Calculated properties

Compound	Symmetry	Case	Method	Remark	Result	expt.
FePd2Cu	I4/mmm	(100) surface, 5.8 Å film	PBEsol	-	net moment 0.98 μB per atom	-
orthorhombic BaHgSnS4	Ama2, no. 40	Pb incorporated on the Ba sublattice, 1 in every 4 substituted	OFR2	-	computed widest gap near the Fermi level 2.086 eV; computed gap between filled and empty levels 2.086 eV	undoped BaHgSnS4 (Ama2): band gap 2.77 eV (powder)
ordered Hf0.6Zr0.4Se2	-	Sn incorporated on the Zr sublattice in a sheet, 1 in every 4 substituted	WC	-	ionization potential 5.72 eV	-
In2TeSe	Cm	sheet, 2 layers	rVV10	doubtful	ionization potential 5.38 eV	-